{"compound": "Si2GeSn", "space_group": "R3m, no. 160", "method": "PBE", "volume [Å³ per atom]": 24.8}
{"compound": "WMo", "space_group": "Cmmm", "system": "+1.5% uniaxial strain along [001]", "method": "LAK", "volume [Å³ per atom]": 16.4}
{"compound": "B1 lanthanum monosulfide", "system": "under an applied pressure of 6 GPa", "method": "PET-OMat-S (machine-learned potential)", "volume [Å³ per atom]": 23.7, "measured": "LaS (Fm-3m) at ambient pressure: volume = 25.08 Å³/atom (diffraction)"}
{"compound": "Ca2FeSbO6", "space_group": "P21/m, no. 11", "system": "under an applied pressure of 3 GPa", "method": "PBE", "remark": "not the ground state", "volume [Å³ per atom]": 11.8}